DFT results

CdHgSe₄Zn₂ [#156], +2% isotropic strain within the (11-20) plane / DFT (PBE) / relative change in the (11-20) interplanar spacing -1.789 %
pyrite-type RuS2 [Pa-3], at 6 GPa / DFT (PBEsol) (remark: without LO-TO splitting) / highest optical phonon frequency at Γ 458 cm⁻¹
N₂O₂WZr [#8] / DFT (PBE) / direction-averaged hole mass mh (harmonic mean) 0.869 m₀
ReSeTe, sheet / DFT (PBE) (remark: doubtful) / E_vac − EF 3.54 eV
B₃Cr₂W [#63] / SevenNet-0 (machine-learned potential) / VRH shear modulus G 88.78 GPa / Hill-averaged Young's modulus 243.5 GPa / total energy with respect to the Amm2-ordered phase -3.543 meV atom⁻¹
C₃Ge₂Si₅ [#160] / DFT-LDA (remark: doubtful: the k-mesh, or the interpolation on it, may be too coarse) / electronic density of states near the Fermi level (within about 0.2 eV) 0.214 states/eV per atom
HfN₄Nb₂Ta [#25] / PET-OMat-S (machine-learned potential) / formation energy from the elements -1.26 eV per atom
PtAs2 [Pa-3] / MACE-MPA-0 (machine-learned potential) / VRH shear modulus G 71.36 GPa / Hill-averaged Young's modulus 183.2 GPa / elastic stiffness c11 261.7 GPa / elastic stiffness c12 81.17 GPa / elastic stiffness c44 60.94 GPa / ν_VRH 0.284
Sc2GaN3 [Immm], at 5 GPa / DFT (PBE) / longest Ga–X distance (X = first-shell neighbor) 2.237 angstrom / volumetric strain -2.396 %
CaMoO₆Sr₂ [#87] / DFT (PBEsol) / lowest optical phonon frequency at Γ (imaginary shown as negative) -84.62 cm⁻¹ / average ε∞ 4.813 / isotropically averaged refractive index n(λ → ∞) 2.194 / optical birefringence (extraordinary minus ordinary) 0.008
MgO / DFT-LDA / V/N 9.2 A^3/atom [expt.: volume = 9.34 Å³/atom (diffraction)]
AgInS₂ [#31] / DFT (PBE) (remark: doubtful: it relaxed to a cell whose proportions differ from the given one's by over 8%) / V/N 25.7 A^3/atom [expt.: AgInS2 (R-3m): volume = 19.76 Å³/atom (diffraction)]
CdO [#225] / PET-OMat-S (machine-learned potential) / longitudinal acoustic velocity (polycrystalline average) 4.794 km s⁻¹ / polycrystalline transverse sound velocity 2.330 km s⁻¹ / elastic Debye temperature θD 325.8 K [expt.: Debye temperature = 415 K (cubic)]
LaRu4P12 [Im-3] / r2SCAN meta-GGA (remark: doubtful) / electronic density of states near the Fermi level (within about 0.4 eV) 0.165 states/eV per atom
spinel Y2CdS4 [Fd-3m], +1% biaxial strain in the (001) plane, other dimensions held / DFT-LDA (remark: doubtful: the differences between the cells may be largely numerical noise or rounding) / CBM effective mass 0.20 m₀
Zn5S3Se2 [R3m], +2% uniaxial strain along [1-100] / DFT (PBE) / E_strain 2.145 meV atom⁻¹ / uniaxial stress (tension positive) 1.627 GPa
C₂HfSi [#156], -0.5% isotropic strain within the (11-20) plane / HSE06 hybrid DFT / calculated minimum direct band gap 1.642 eV
Li₂Rb₂Se₃Te [#156], under 0.5 GPa / HSE06@PBE / calculated minimum direct band gap 1.446 eV
AlB3N4 [C2/m], +0.5% biaxial strain in the (001) plane / r2SCAN+rVV10 / direction-averaged hole mass mh (harmonic mean) 1.287 m₀ / E_strain 0.910 meV atom⁻¹ / average in-plane normal stress (+ tensile, − compressive) 3.283 GPa
Sb₂Te₃, freestanding sheet, both in-plane lattice constants changed by -1.5% / HSEsol / ionisation energy 5.17 eV
beta-NNb₂, -1.2% isotropic strain within the (0001) plane / revTPSS (remark: doubtful: the k-mesh, or the interpolation on it, may be too coarse) / electronic density of states near the Fermi level (within about 0.2 eV) 0.363 states/eV per atom
GaInLu₂Se₆ [#187] / DFT (PBEsol) / calculated Eg 0.00 eV
Al₂TiW [#156] / PET-MAD-S 1.6 (machine-learned potential) / formation energy from the elements 0.04 eV per atom
GeO₆Si₂ [#5], +0.5% isotropic strain within the (010) plane / DFT (PBE) (remark: doubtful) / direction-averaged hole mass mh (harmonic mean) 3.500 m₀
alpha-P₂Zn₃ [#137], (100)-plane biaxial strain: +3%, cell clamped out of plane / DFT (PBEsol) / mean NN distance 2.369 angstrom / minimum first-shell distance around P 2.324 angstrom / longest P–X distance (X = first-shell neighbor) 2.648 angstrom
Al₂C₂Cr₂HfNb [#156] / SevenNet-l3i5 (machine-learned potential) / VRH shear modulus G 69.57 GPa / Hill-averaged Young's modulus 183.2 GPa / elastic stiffness c11 266.0 GPa / elastic stiffness c12 145.4 GPa / elastic stiffness c13 107.6 GPa / elastic stiffness c33 251.8 GPa
C₃Si₂ [#160], -2% isotropic strain within the (11-20) plane / DFT (PBEsol) / relative change in the (11-20) interplanar spacing 0.831 %
As₂Ga₄PSb [#8] / DFT (PBEsol) (remark: doubtful) / VRH shear modulus G 40.00 GPa / Hill-averaged Young's modulus 99.58 GPa / ν_VRH 0.245 / HV (empirical estimate) 6.040 GPa / longitudinal acoustic velocity (polycrystalline average) 4.789 km s⁻¹ / polycrystalline transverse sound velocity 2.784 km s⁻¹
Ga₃Ni₂PtZr₃ [#190] / DFT (PBE) / calculated band gap on the k-point mesh, which may exceed the true gap (0 if below 0.1 eV) 0.00 eV
marcasite-type RuAs2 [Pnnm], +1.5% uniaxial strain along [010], other dimensions held / DFT (PBEsol) / mean NN distance 2.461 angstrom / minimum first-shell distance around Ru 2.461 angstrom / longest Ru–X distance (X = first-shell neighbor) 2.476 angstrom
Al₂AsIn₂N₃ [#6] / PET-MAD-S 1.6 (machine-learned potential) / V/N 15.4 A^3/atom
BiC₂Ta [#186], in the unit cell of BiVC₂ / PBE+D3(BJ) / CBM effective mass 0.47 m₀